Calculated properties

At the r²SCAN level, substitutional P on the S site (site 2 of 4) in W3MoS8 [P-6m2] (1/24 substitution) (remark: doubtful) shows a calculated widest gap near the Fermi level of 0.517 eV. As measured, Mo0.25W0.75S2 (alloy, P63/mmc) has an optical gap of 1.9 eV (1 layer, reflectance contrast at room temperature).
At the PBEsol0 level, SnSSe [P3m1] shows a calculated widest gap near the Fermi level of 1.957 eV and a calculated gap between filled and empty levels of 1.957 eV. In the lab, SnSSe (alloy, P-3m1) shows a band gap of 1.59 eV (nanostructure, diffuse reflectance).
According to HSE06@PBE, neutral Al on the In site in AlInN2 [R3m] (28-site supercell) has a calculated widest gap near the Fermi level of 2.173 eV and a calculated gap between filled and empty levels of 2.173 eV. In experiments on Al0.5In0.5N (alloy, wurtzite, P63mc), the optical gap is 2.56 eV (film, sputtered on sapphire, degenerate n-type 10^20-10^21 cm-3, Burstein-Moss shifted).
According to PBEsol, Ga2PAs [F-43m] has a calculated widest gap near the Fermi level of 0.964 eV and a calculated gap between filled and empty levels of 0.964 eV. In the lab, Ga2PAs (alloy, F-43m) shows a band gap of 2.0 eV (300 K).
According to HSEsol, CsAlH4 [Pnma] has a calculated widest gap near the Fermi level of 6.037 eV and a calculated gap between filled and empty levels of 6.037 eV.
At the HSE06 level, Sn3S4Se2 [P-3m1] shows a calculated widest gap near the Fermi level of 1.493 eV and a calculated gap between filled and empty levels of 1.493 eV.
According to r²SCAN+rVV10, a neutral Te vacancy (site 3 of 4) in WMo3Te8 [Imm2] (24-atom cell) has a calculated widest gap near the Fermi level of 0.201 eV and a calculated gap between filled and empty levels of 0.201 eV.
At the r²SCAN level, substitutional Sb on the Hf site in HfSnO4 [I41/amd] (1/4 substitution) shows a calculated widest gap near the Fermi level of 0.980 eV and a calculated gap between filled and empty levels of 0.000 eV.
At the PBEsol level, neutral Hg on the Zn site (site 1 of 2) in HgZn3S4 [P-4m2] (biaxially strained by +1.2% in the (001) plane (ordered-cell indices), supercell of 32 atoms) shows a calculated widest gap near the Fermi level of 0.973 eV and a calculated gap between filled and empty levels of 0.973 eV.
At the HSE06@PBE level, neutral Te on the Ge site in a sheet of GST124 (28-site supercell) shows a calculated widest gap near the Fermi level of 0.625 eV and a calculated gap between filled and empty levels of 0.625 eV.
According to HSE06, N substituting for C (site 2 of 3) in 6H-SiC [P63mc] (1 in 24) has a calculated widest gap near the Fermi level of 2.096 eV and a calculated gap between filled and empty levels of 0.000 eV. When undoped SiC (6H, P63mc) is measured, the band gap is 3.02 eV (298 K).
According to HSE06, CdZnIn4O8 [F-43m] has a calculated widest gap near the Fermi level of 2.744 eV and a calculated gap between filled and empty levels of 2.744 eV.
At the PBEsol level, Ba2ZnMoO6 [Fm-3m] shows a calculated widest gap near the Fermi level of 2.225 eV and a calculated gap between filled and empty levels of 2.225 eV.
According to PBE, substitutional As in silicon (1/32 substitution) has a calculated widest gap near the Fermi level of 0.497 eV and a calculated gap between filled and empty levels of 0.000 eV. Measurements on undoped Si (cubic, Fd-3m) find a band gap of 1.09 eV (300 K).
At the PBE0 level, a neutral Cu-on-Na antisite (10-fold site) in Na3Cu5O4 [Cm] (24-atom cell) shows a calculated widest gap near the Fermi level of 2.794 eV and a calculated gap between filled and empty levels of 2.794 eV.
According to PBEsol, a neutral S vacancy defect in cubic zinc sulfide (32-site supercell) has a calculated widest gap near the Fermi level of 2.267 eV and a calculated gap between filled and empty levels of 2.267 eV. Experimentally, undoped ZnS (zincblende, F-43m) has a band gap of 3.68 eV (300 K).
At the HSE06@PBE level, substitutional N on the O site (site 2 of 3) in moganite (silica) (dopant: N, 4.17%) shows a calculated widest gap near the Fermi level of 3.645 eV, a calculated gap between filled and empty levels of 2.883 eV, a net spin moment of the cell of 1 μB and a largest spin moment on one atom of 0.285 μB. Measurements on undoped SiO2 (amorphous, fused silica) find a band gap of 9.0 eV (298 K).
According to PBEsol, a neutral Al vacancy defect in aluminum arsenide (54-site supercell) (remark: doubtful: the moment doesn't fit the electron count, so bands are partly filled on this k-mesh) has a calculated widest gap near the Fermi level of 1.110 eV and a calculated gap between filled and empty levels of 0.000 eV. As measured, undoped AlAs (F-43m) has a band gap of 2.16 eV (298 K).
According to AM05, a neutral As vacancy (site 3 of 3) in Al2PAs [P3m1] (48-atom cell) (remark: doubtful: the moment doesn't fit the electron count, so bands are partly filled on this k-mesh) has a calculated widest gap near the Fermi level of 0.309 eV and a calculated gap between filled and empty levels of 0.000 eV.
According to HSE06@PBE, neutral O in an interstitial position in GeSi5N8 [Pm] (28-site supercell) has a calculated widest gap near the Fermi level of 5.405 eV and a calculated gap between filled and empty levels of 5.405 eV.
At the r²SCANh level, TiSnS4 [P-3m1] shows a calculated widest gap near the Fermi level of 1.042 eV and a calculated gap between filled and empty levels of 1.042 eV.
According to LDA, In2AlGaN4 [Pm] has a calculated widest gap near the Fermi level of 1.041 eV and a calculated gap between filled and empty levels of 1.041 eV.
According to WC, Mg4ZnO5 [C2/m] has a calculated widest gap near the Fermi level of 3.601 eV and a calculated gap between filled and empty levels of 3.601 eV.
According to PBEsol, a neutral As vacancy defect (next to 1 As, 2 Os and 1 Ru) in OsRuAs4 [P2/m] (24-site supercell) has a calculated widest gap near the Fermi level of 0.332 eV and a calculated gap between filled and empty levels of 0.000 eV.